DFT results

formula	symmetry	system	theory	remark	result	expt.
filled skutterudite LaOs4Sb12	-	-	HSE06+D3	-	volume 22.8 Å^3/atom	-
Ba3GeS5	Pnma	on the r2SCAN+rVV10 structure	hybrid DFT (HSE06)	-	theoretical bandgap 3.17 eV	band gap 3.0 eV (orthorhombic, single crystal)
rock-salt barium monotelluride	Fm-3m	-	revPBE	-	a-axis lattice constant 7.141 Å	a = 6.99 Å (powder, X-ray diffraction)
PbFeO(BO3)	Pnma	-	DFT (r2SCAN)	-	bulk modulus B 68 GPa	-
YCu2	Imma	-	BEEF-vdW, with its ensemble's spread	-	enthalpy of formation -0.29 eV atom⁻¹	-
strontianite (strontium carbonate)	-	-	BEEF-vdW	-	C33 90.4 GPa; C44 31.4 GPa; C66 22.2 GPa	-
B2 cobalt monoaluminide	-	-	DFT (PBEsol)	-	volume 11.3 Å^3/atom	-
sphalerite (zinc monosulfide)	-	-	BLYP	-	bulk modulus B 60 GPa	bulk modulus 76.9 GPa (zincblende, experimental value quoted from literature)
CsLaP4O12	P21	-	BEEF-vdW	-	theoretical bandgap 4.54 eV	-
Ca2MgSi2O7	P-421m	-	B3LYP	-	volume 13.0 Å^3/atom	volume 12.82 Å³/atom (348 K, diffraction)
BaZnOS (barium zinc oxysulfide)	Cmcm	on the r2SCAN structure	r²SCAN with independent particles and HSE06's gap, where absorption reaches 1 per μm	by direct transitions alone, 0.63 eV above the indirect gap	theoretical optical gap 4.04 eV	band gap 3.9 eV (powder, diffuse reflectance)
ReCl3 (trirhenium nonachloride)	R-3m	-	r²SCAN0	-	a-axis lattice constant 10.228 Å; unit-cell edge length c 21.906 Å	a = 10.33, c = 20.36 Å (single crystal, high-temperature form, hexagonal axes, X-ray diffraction)
Sn4As3	R-3m	-	r²SCANh	-	enthalpy of formation -0.02 eV atom⁻¹	-
sphalerite-type cadmium(II) selenide	-	-	OFR2	-	a-axis lattice constant 6.081 Å	a = 6.077 Å (zinc blende, perpendicular to surface, X-ray diffraction)
α-SnSe	Pnma	-	PBE+D3	-	bulk modulus B 35 GPa	bulk modulus 31.1 GPa (alpha-SnSe, GeS type, orthorhombic Pnma, synchrotron powder XRD in DAC)
hexagonal copper(II) sulphide	-	-	PET-OMat (a learned potential that was trained on PBE), at its own relaxed structure and not DFT's	-	volume 17.1 Å^3/atom	volume 17.04 Å³/atom (diffraction)